Calculated properties

| compound | symmetry | case | measured | theory | volume per atom [Å³ per atom] |
|---|---|---|---|---|---|
| platinum telluride PtTe | R3̄m, No. 166 | [11̄00] axis strained uniaxially by -1.2% | unstrained PtTe (R-3m): volume 22.65 Å³/atom (diffraction) | rVV10 | 24.4 |